α-copper indium diselenide, +0.8% strain applied along the [110] axis; PBEsol; lowest optical phonon frequency at Γ (imaginary shown as negative): 56.47 cm⁻¹; average lattice thermal conductivity at 300 K: 7.617 W m⁻¹ K⁻¹; κ_lat ⊥ c at 300 K: 7.586 W m⁻¹ K⁻¹; c-axis phonon thermal conductivity κph at T = 300 K: 7.681 W m⁻¹ K⁻¹; mean κ_lat of the monoisotopic crystal at T = 300 K: 7.678 W m⁻¹ K⁻¹ [expt.: unstrained CuInSe2 (I-42d): thermal conductivity = 3.7 W/(m K) (298 K), thermal conductivity = 0.086 W/(cm K), or 8.6 W/(m K) (273 K); unstrained CuInSe2 (chalcopyrite, I-42d): thermal conductivity = 3.7 W/(m K) (300 K)]
SnPbSeTe [Pmn21]; rVV10; calculated Eg^dir: 0.556 eV
Ca-Li-Lu-In compound CaLiLuIn [F-43m]; BEEF-vdW; bulk modulus K: 37 GPa
ordered ZnSe0.2Te0.8 [I-4]; PBEsol; bulk modulus K: 53 GPa
ordered In0.5Ga0.5SeI [Cm]; r²SCAN; hole conductivity effective mass (directional harmonic mean): 0.586 mₑ
Cd5ZnS4Se2 [Pmm2]; r²SCAN; average volume per atom: 25.4 Å³ per atom
Cs3Ag2Br (cesium silver bromide) [P4/mmm]; SevenNet-l3i5 (machine-learned potential); C44: 3.43 GPa; polycrystalline Poisson's ratio ν (Hill average): 0.325; isotropic aggregate VP: 2.044 km/s; S-wave velocity of the polycrystalline material: 1.041 km/s; Debye temperature (elastic): 97.96 K
NbTiSi (niobium titanium silicide) [Fmmm]; r²SCAN+SOC; average volume per atom: 15.9 Å³ per atom
Sc-Co-Zr compound ScCo2Zr [Fm-3m]; HSE06; lowest optical phonon frequency at Γ (imaginary shown as negative): 179.4 cm⁻¹
SbF3 [Ama2], at 0.5 GPa; r²SCAN+rVV10; calculated bandgap energy: 4.85 eV [expt.: SbF3 (Ama2) at ambient pressure: optical gap = 4.3 eV (UV-vis-NIR absorption edge)]
La2AuCuGe2 (lanthanum gold copper germanide) [P3m1]; AM05; formation energy: -0.77 eV per atom
Mo-Co compound MoCo3 [I4/mmm]; PBEsol; lowest optical phonon frequency at Γ (imaginary shown as negative): 201.1 cm⁻¹
ordered GaTe0.75Se0.25 [P3m1], +0.75% shear, axes [0001] and [11-20]; HISS+SOC; calculated Eg^dir: 1.243 eV
ordered Ru2CS0.5Se0.5 [P-6m2]; r²SCAN+SOC; electronic density of states near the Fermi level (within about 0.2 eV): 0.588 states/eV per atom
NaAlSe2 (sodium aluminum selenide) [R-3m]; PBEsol+D3; C13: 24.87 GPa; C33: 89.98 GPa; C44: 32.51 GPa; polycrystalline Poisson's ratio ν (Hill average): 0.218; isotropic aggregate VP: 4.953 km/s; S-wave velocity of the polycrystalline material: 2.973 km/s
Ba-Pd compound BaPd [P63/mmc]; HSE06; calculated bandgap energy: 0.00 eV
Li-Lu-Ni-Sn compound LiLuNiSn [F-43m], biaxially strained by +2% in the (001) plane; r²SCAN; lowest optical phonon frequency at Γ (imaginary shown as negative): 135.4 cm⁻¹
1T-vanadium diselenide [P-3m1], biaxially strained by -0.8% in the (0001) plane; r²SCAN+D3(BJ); average volume per atom: 20.1 Å³ per atom
KTaO3 [Pm-3m], +1.2% uniaxial strain along [001]; SevenNet-l3i5 (machine-learned potential); average volume per atom: 13.2 Å³ per atom [expt.: unstrained KTaO3 (Pm-3m): volume = 12.69 Å³/atom (298 K, diffraction)]
Cd4SnSe5 (cadmium tin selenide) [I4/mmm]; LDA; electronic density of states near the Fermi level (within about 0.2 eV): 0.197 states/eV per atom
V2Se3Te [P-6m2], on the lattice of Mo2Se3Te; HSE06+D3(BJ); electronic density of states near the Fermi level (within about 0.4 eV): 0.154 states/eV per atom; spin polarisation near the Fermi level: -20.07 %; highest spin magnetic moment among all atomic sites: 1.222 μB
BaSbAsO6 [P312]; OFR2; formation energy: -1.88 eV per atom
fluorite-type cobalt disilicide [Fm-3m], biaxially strained by +3% in the (110) plane; HSE06; electronic density of states near the Fermi level (within about 0.2 eV): 0.275 states/eV per atom; mean Fermi speed: 9.086 10⁵ m/s
YNi2GeSb [I4mm]; r²SCAN (remark: without LO-TO splitting); maximum zone-center phonon frequency (no LO-TO splitting): 264 cm⁻¹
MgSc2Se (magnesium scandium selenide) [R-3m]; HSE06; bulk modulus K: 58 GPa
monoclinic hafnia [P21/c]; r²SCAN; static k value: 17.7 [expt.: static permittivity = 17 (monoclinic)]
CsC [P-62m]; PBEsol; static k value: 10.6
ordered InP0.4As0.4Sb0.2 [Cm], +0.8% strain applied along the [100] axis; HSE06; calculated bandgap energy: 0.40 eV
Zn2SnO4 [Cmmm]; HSE06; cell parameter a: 5.722 angstrom; unit cell dimension b: 8.920 angstrom; lattice parameter c: 3.219 angstrom; mass density: 6.336 g/cm3; mean NN distance: 1.960 angstrom [expt.: Zn2SnO4 (spinel, Fd-3m): density = 6.393 g/cm³ (X-ray density)]
Pt-Ag compound Pt5Ag3 [Cmmm]; r²SCAN; electronic density of states near the Fermi level (within about 0.2 eV): 0.769 states/eV per atom
GaAl4Sb2N3 [C2]; HSE06; calculated bandgap energy: 0.00 eV
Ni-Co-Sn compound NiCo2Sn2 [P3m1]; r²SCAN; electronic density of states near the Fermi level (within about 0.2 eV): 0.913 states/eV per atom; direction-averaged ωp: 3.622 eV; intraband plasma frequency ωp (E ∥ ab): 4.010 eV; free-carrier plasma energy in the c direction: 2.683 eV; direction-averaged resistivity scaling figure of merit (ρ0λ): 12.28 10⁻¹⁶ Ω m²; ρλ figure of merit for basal-plane transport: 10.03 10⁻¹⁶ Ω m²